Formula	Space group	System	Method	Remark	Result	observed
La2NiGaO6	C2/m, no. 12	non-spin-polarized	vdW-DF2	doubtful: it includes the strain energy of another functional's geometry	energy with respect to the ferromagnetically initialized state 189.4 meV per Ni atom	-
IrSbTe	P213	+2% biaxial strain in the (111) plane	DFT (PBEsol)	doubtful: two programs disagree under PBEsol	electron effective mass 0.69 m_0	-
Ga4NP2As	P3m1, no. 156	-	sX-LDA	-	theoretical energy gap 0.00 eV	-
CTe2 (carbon ditelluride)	P4_2/mnm, no. 136	-	r2SCAN+D3(BJ)	-	electron effective mass 0.59 m_0	-
Al4SnSiTe2	I-4	-	hybrid DFT (HSE06)	-	lattice parameter along the a axis 6.078 Å; lattice parameter c 12.22 Å; theoretical density 3.751 g/cc; nearest-neighbor distance averaged over all atoms 2.543 Å; shortest Al–X distance (X in the first shell) 2.443 Å; longest Al–neighbour distance in the first coordination sphere 2.766 Å	-
Ba5Bi2OSe	P4/mmm, no. 123	-	DFT (PBEsol)	-	electron effective mass 0.19 m_0	-
Tl2MnSnTe4	I-42m, no. 121	biaxial ε_∥ = +2%, (001) plane	DFT (r2SCAN)	-	relative change in the (001) interplanar spacing -1.051 %	-
LuAlB2O6	R-3, no. 148	biaxial ε_∥ = +1.6%, (0001) plane	MACE-MPA-0 (machine-learned potential)	-	elastic strain energy 6.567 meV per atom; average of the two in-plane principal stresses (tension taken as positive) 6.756 GPa	-
MnNiZn6	Fm-3m, no. 225	-	WC	not the ground state	near-Fermi-level density of states (DOS, window half-width ≈ 0.2 eV) 0.495 states/eV per atom; degree of spin polarisation around E_F -14.36 %; largest local magnetic moment (spin contribution) 2.386 Bohr magnetons	-
K2TiBr4I2	C2/m	at 3 GPa	DFT (r2SCAN)	-	V/N 30.1 A^3/atom	-
FePd	Pmma	-	WC	-	total magnetic moment per atom 1.63 μ_B/atom	FePd (disordered fcc, Fm-3m): saturation moment per atom = 1.5 μB (298 K, atomically disordered)
MnCrF5	C2/c, no. 15	-	hybrid DFT (HSE06)	-	V/N 13.1 A^3/atom	volume = 13.26 Å³/atom (diffraction)
IrRu3	Pm-3m	-	WC	-	near-Fermi-level density of states (DOS, window half-width ≈ 0.2 eV) 0.936 states/eV per atom; average band velocity magnitude at E_F 6.268 10⁵ m/s	-
BaPbNCl	Pmm2	at 1.5 GPa	hybrid DFT (HSE06)	-	V/N 26.3 A^3/atom	-
AsCl5 (arsenic pentachloride)	P6_3/mmc, no. 194	-	PBE0	-	theoretical energy gap 3.47 eV	-
inverse Heusler Fe2CoGe	-	biaxial ε_∥ = +2%, (110) plane	DFT (PBEsol)	-	theoretical density 8.831 g/cc; nearest-neighbor distance averaged over all atoms 2.428 Å; shortest Co–X distance (X in the first shell) 2.426 Å; longest Co–neighbour distance in the first coordination sphere 2.491 Å; relative change in the (110) interplanar spacing -1.583 %	-